DFT results

orthorhombic Pb₂SnS₃ (space group Immm) by SCAN => volume 25.7 Å³/atom
tetragonal Ir₅Ni (space group P4/mmm), (110) plane strained biaxially by -2% by r²SCAN => volume 13.3 Å³/atom
Cs2Cu2Cl2IBr (space group Amm2) by optPBE-vdW => volume 32.8 Å³/atom
tetragonal CdTaN₂ (space group I4₁/amd) by PET-MAD-S 1.6 (machine-learned potential) => volume 11.8 Å³/atom
orthorhombic Sc₂CoIn (space group Cmmm) by PET-OMat-S (machine-learned potential) => volume 18.9 Å³/atom
orthorhombic Hf₂ZrGa₃Al₆ (space group Fmmm), (001) plane strained biaxially by +1.6% by r2SCAN+SOC => volume 17.6 Å³/atom
rhombohedral Sn₄SSeTe₂ (space group R3m) by HSE03 => volume 29.2 Å³/atom
trigonal KRbSnCl₆ (space group P3m1) by r²SCAN => volume 28.9 Å³/atom
hexagonal Pd₂Si by r²SCAN => volume 14.1 Å³/atom; vs experiment: volume = 13.94 Å³/atom (diffraction)
monoclinic SrSe₃ (space group Pc) by MS-PBEl => volume 30.4 Å³/atom
rhombohedral ZnCdSeTe (space group R3m) by HSE06 => volume 29.0 Å³/atom
MAX-phase Ti₂CGe, (101̄0) plane strained biaxially by +1.5% by PBEsol => volume 13.3 Å³/atom
monoclinic Zr₃S₃SeTe₂ (space group Cm), (001) plane strained biaxially by -3% by rVV10 => volume 25.7 Å³/atom
rutile GeO₂, [001] axis strained uniaxially by -0.8% by rigid-ion Morse (force field) => volume 9.4 Å³/atom; vs experiment: unstrained GeO2 (P42/mnm): volume = 9.20 Å³/atom (diffraction)
monoclinic CdInSbS (space group Cm) by HISS+SOC => volume 29.9 Å³/atom
hexagonal Mo₂Se₃Te (space group P6̄m2) by PET-OMAD-S+D3(BJ) (machine-learned potential) => volume 19.7 Å³/atom
tetragonal GaAl₂N₃ (space group P4/nmm), pressure: 20 GPa by r²SCAN => volume 8.1 Å³/atom
Nb11Cu (space group Immm) by PBEsol => volume 17.1 Å³/atom
monoclinic Hf₂Sn₂Se₃S₅ (space group Cm) by rVV10 => volume 24.7 Å³/atom
monoclinic Si₂GeSn (space group Cm) by PBEsol => volume 24.8 Å³/atom
hexagonal Zr₂Se (space group P6₃/mmc), (112̄0) plane strained biaxially by +0.5% by PBEsol => volume 21.2 Å³/atom; vs experiment: unstrained Zr2Se (Pnnm): volume = 19.91 Å³/atom (diffraction)
rhombohedral Mg₂ScTaO₆ (space group R3), (0001) plane strained biaxially by -0.75% by r²SCAN => volume 10.9 Å³/atom
α-SnS, pressure: 1 GPa by r²SCAN => volume 24.6 Å³/atom; vs experiment: SnS (Pnma) at ambient pressure: volume = 24.31 Å³/atom (diffraction)
monoclinic Li₃TaO₄ (space group C2/m) by SevenNet-l3i5 (machine-learned potential) => volume 9.7 Å³/atom; vs experiment: Li3TaO4 (C2/c): volume = 9.43 Å³/atom (293 K, diffraction)